DFT results

Cd2SeS (P-4m2), +1.5% biaxial strain in the (001) plane, other dimensions held | PBE | lowest zone-center optical phonon frequency (negative if imaginary) 50.91 cm-1
hcp nickel (P6_3/mmc), -2.4% equibiaxial strain in (11-20) | PBE | DOS near EF (about ±0.2 eV) 1.932 states/eV per atom | ⟨vF⟩ 2.144 10⁵ m/s | spin polarisation in the vicinity of the Fermi level -82.75 % | largest atomic spin magnetic moment 0.673 Bohr magnetons; vs lab value: unstrained Ni (Fm-3m): ordered moment = 0.62 μB (for Ni, neutron scattering)